First-principles data

[DFT-PBEsol] triclinic InGa₂As₃ (P1, #1), neutral Ga interstitial, 36-atom host supercell, chemical potentials taken from the elemental phases (remark: doubtful): formation enthalpy = 2.06 eV
[GFN1-xTB (tight binding)] monoclinic Al₂B₅N₇ (Cm, #8) (remark: doubtful: this method may have relaxed the cell to another structure than the given one): calculated largest eigenvalue gap in the neighborhood of the Fermi level = 1.737 eV, calculated occupied-unoccupied gap = 1.737 eV
[SG4] La12In3Ga (P4/mmm): density of states within about 0.4 eV of the Fermi energy = 1.265 states/eV per atom
[MVS] trigonal ordered In₀.₇₅Ga₀.₂₅As(112̄0) (P3m1, #156), 10.5 Å thick film: calculated bandgap = 1.96 eV; vs measured: bulk In0.75Ga0.25As (alloy, F-43m): band gap = 0.57 eV (12 K, band-to-band photoluminescence peak)
[DFT-r2SCAN] CsCl-type TiRu, Hf substitutional on Ru, 1-in-16 replacement: unit-cell edge length a = 3.085 Å, mean dopant-site bond length (CN = 8) = 2.747 Å, per-atom volume change ΔV/V0 = 1.737 %
[r2SCAN+D4] monoclinic ordered Hg₀.₄Zn₀.₆S₀.₈Se₀.₂(010) (Cm, #8), 5.9 Å thick film: electron affinity (EA) = 4.10 eV
[DFT-PBEsol] L12 AgCu₃: density of states within about 0.2 eV of the Fermi energy = 0.307 states/eV per atom
[HISS] tetragonal TiNbSi₂As₂ (P4mm, #99), neutral Si vacancy, 24-atom supercell: density of states within about 0.4 eV of the Fermi energy = 0.276 states/eV per atom
[AM05] monoclinic Au₄InSb (P2/c, #13), neutral antisite In on the Au sublattice (site 2 of 2), 24-atom host supercell, chemical potentials taken from the elemental phases (remark: doubtful: it includes the strain energy of another functional's geometry): formation enthalpy = -0.01 eV
[PET-MAD-S 1.6 (machine-learned potential)] tetragonal Ta₄Nb₅Rh(101) (P4/mmm, #123), 9.6 Å thick film: E_surf = 2.72 J m⁻²
[DFT-r2SCAN] tetragonal Ti₂MoNi(110) (P4/mmm, #123), 4.4 Å thick film: mean distance to the closest neighbouring atom = 2.436 Å, vertical distance between the film's topmost and bottommost nuclei = 2.085 Å, shortest interatomic distance = 2.397 Å
[DFT-PBEsol] GaAlBN3 (P21), neutral Al vacancy, 36-atom cell (remark: doubtful: the cell isn't fully relaxed): calculated largest eigenvalue gap in the neighborhood of the Fermi level = 3.030 eV, calculated occupied-unoccupied gap = 0.056 eV
[DFT-HSE06] Mn2CoAl (F-43m), Re substituting for Co, 1 in 8 (remark: doubtful: the moment doesn't fit the electron count, so bands are partly filled on this k-mesh): calculated occupied-unoccupied gap = 0.000 eV, M_tot per cell = 62.75 μ_B, largest on-site spin moment = 3.777 μ_B
[DFT (LDA)] trigonal BeTlSbCl₆ (P3, #143), 2D slab, 1 layer thick (remark: doubtful): valence band maximum below the vacuum level = 4.08 eV
[DFT-HSE06] cubic YNi₄In (F4̄3m, #216), neutral antisite Y on the In sublattice, 24-atom supercell: density of states within about 0.4 eV of the Fermi energy = 0.499 states/eV per atom
[vdW-DF2] trigonal HgBr₂ (P3̄m1, #164), neutral Br interstitial, supercell size: 27 atoms, chemical potential limit: Br-rich (remark: doubtful: it includes the strain energy of another functional's geometry): formation enthalpy = 1.75 eV